Calculated properties

Compound, Symmetry, System, Theory, Remark, Work function [eV], experiment
CoPdO2 delafossite, -, "(11-20) facet, film 8.4 angstroms in thickness", DFT-PBE, -, 4.5, "CoPdO2 (R-3m): work function 7.8 eV (single crystal, (0001) face, scanning tunnelling microscopy)"
AuGaAl, -, "(110) film, about 11 Å thick", WC, -, 4.6, -
CsCl-type RhY, -, "(110) facet, film 4.8 angstroms in thickness", DFT-PBEsol, -, 3.5, -
AlZn2Mn3, "P4/mmm, no. 123", "(110) facet, film 7.8 angstroms in thickness", AM05, -, 3.9, -
Zr2N, "P42/mnm, no. 136", "(100) facet, film 13.4 angstroms in thickness", DFT-PBEsol, -, 3.3, -
rock-salt thorium monoantimonide, -, "(001) facet, film 12.6 angstroms in thickness", r2SCAN+rVV10, -, 3.5, -
BiRuO3, R3c, "(11-20) surface, 5.8 Å film", DFT-PBE, -, 4.3, -
Mo3TaSe8, -, isolated sheet, DFT-PBEsol, -, 5.4, -
epsilon-Ti2N, P42/mnm, "(100) surface, 12.4 Å film", DFT-PBE, -, 3.3, -
PTaC2, -, isolated sheet, RPBE, doubtful, 5.6, -
ZrTe5, Cmcm, "sheet, 1 layer", DFT (LDA), -, 4.6, -
Sr2Pt2Cd, Immm, "(100) surface, 9.1 Å film", DFT-PBE, -, 2.9, -
MgCa, -, "(11-20) slab, approximately 7 Å thick, {110} in cubic notation", DFT-PBE, -, 2.6, -
TiGePTe2, R3m, "sheet, 1 layer", DFT (LDA), doubtful, 5.1, -
FeMnV2, "P4/mmm, no. 123", "(110) facet, film 4.0 angstroms in thickness", DFT-r2SCAN, doubtful, 4.5, -
NbMo, Cmmm, "(100) surface, 6.5 Å film", DFT-PBE, -, 3.7, -
CsCl-type cobalt monosilicide, "Pm-3m, no. 221", "(110) facet, film 9.7 angstroms in thickness", vdW-DF, -, 4.7, CoSi (P213): work function 4.87 eV (polycrystal)
δ-titanium nitride, -, "(110) facet, film 13.4 angstroms in thickness", DFT-PBEsol, -, 3.2, TiN (Fm-3m): work function 4.6 eV
PtIrGeSi, "Pmn21, no. 31", "(010) facet, film 11.0 angstroms in thickness", optB86b-vdW, -, 4.9, -
NiMoSi, "F-43m, no. 216", "(110) facet, film 5.9 angstroms in thickness", DFT-PBEsol, -, 4.8, -
NaMnSb, P4/nmm, "(100) surface, 4.3 Å film", DFT-PBEsol, not the ground state, 3.3, -
TiSi2O6, "C2/c, no. 15", "(001) facet, film 10.1 angstroms in thickness", DFT-PBE, -, 6.9, -
NiPtCo, "P3m1, no. 156", "(11-20) facet, film 3.9 angstroms in thickness", DFT-PBEsol, -, 4.9, -
Al3Rh, "Pm-3m, no. 221", "(111) facet, film 11.1 angstroms in thickness", DFT-PBE, -, 4.4, -
C11b tungsten disilicide, -, "(001) facet, film 3.9 angstroms in thickness", DFT-PBE, -, 4.5, WSi2 (I4/mmm): work function 4.7 eV (300 K)
B2 ScAg, Pm-3m, "(110) surface, 14.6 Å film", DFT (LDA), -, 3.9, -
palladium monosilicide (PdSi), "P213, no. 198", "(001) facet, film 4.9 angstroms in thickness", DFT-PBE, -, 4.7, -
ordered Hf0.5Zr0.5C, "R-3m, no. 166", "(11-20) facet, film 8.2 angstroms in thickness", DFT-PBE, -, 3.7, -
rock-salt niobium carbide, "Fm-3m, no. 225", "(001) facet, film 6.7 angstroms in thickness", DFT-r2SCAN, -, 3.5, NbC (Fm-3m): work function 4.02 eV (298 K)
Fe2Cr, -, "(10-10) slab, approximately 10 Å thick, {211} in cubic notation", DFT-r2SCAN, doubtful, 4.4, -
ordered W0.5Mo0.5Si2, "Cmmm, no. 65", "(010) facet, film 3.9 angstroms in thickness", r2SCAN+rVV10, -, 4.6, -
ruthenium (Ru), -, "(111) slab, thickness ~11 Å, Au replacing the outermost Ru atoms", DFT-PBE, -, 5.2, -